As measured, S2 Zr1 (1T, P-3m1) has a band gap of 1.7 eV. S2 Zr1 (space group R3̄m, #166) was studied in PBE0, where its computed band gap equals 2.30 eV.
Ca1 Pb4 Te5 (space group I4/mmm, #139) was studied in RS-DDH, where its computed band gap equals 1.23 eV.
Within r2SCAN, As2 Ca2 Cs1 K1 (space group P4mm, #99) (on the lattice of CsKCa2P2) is found to have a computed band gap of 1.85 eV.
Ba2 Ir1 O6 Zn1 (space group Fm3̄m, #225) (at 3 GPa) was studied in r2SCAN (remark: not the ground state), where its computed band gap equals 0.38 eV.
Ag3 K1 Se4 Zr1 (space group P4̄3m, #215) (+1.6% uniaxial strain along [110]) was studied in HISS, where its computed band gap equals 2.43 eV.
C3 Cd1 Mg2 N6 (space group C2/m, #12) was studied in HSE06, where its computed band gap equals 4.22 eV.
Within HSE06, ordered Ge₀.₅Si₀.₅C (space group P4̄m2, #115) is found to have a computed band gap of 2.32 eV.
Within HSE06+D3(BJ), S4 Se2 Sn2 Zr1 (space group P3m1, #156) (at 1 GPa) is found to have a computed band gap of 1.12 eV.
Within HSE06, La2 O6 Sc1 Y1 (space group R3, #146) is found to have a computed band gap of 5.63 eV.
Within WC, PtAu5 (space group C2/m) is found to have a computed band gap of 0.00 eV.
Within HSE06, As2 Ba1 Ca2 (space group P3̄m1, #164) (on the lattice of BaCa2P2) is found to have a computed band gap of 2.06 eV.
Co4 Ge2 Mn3 (space group P3̄m1, #164) was studied in PBEsol+SOC, where its computed band gap equals 0.00 eV.